DFT results

When MnCuYGe₂ (I-4m2) is calculated with MACE-MPA-0 (machine-learned potential), the volume is 17.5 Å³/atom.

When Zn₆Cd₂S₅Se₃ (P3m1) is calculated with HSE06, the calculated smallest direct gap is 1.853 eV and the hole mass (harmonic mean over directions) is 0.463 m_e.

When Mg2BiN (R-3m) is calculated with r²SCAN+SOC, the density of states within about 0.2 eV of the Fermi level is 0.116 states/eV per atom.

When wurtzite GaP is calculated with HSE06, the calculated band gap is 2.17 eV. Experiment gives GaP (P63mc) a band gap of 2.19 eV (nanostructure, film, 10 K, photoluminescence excitation).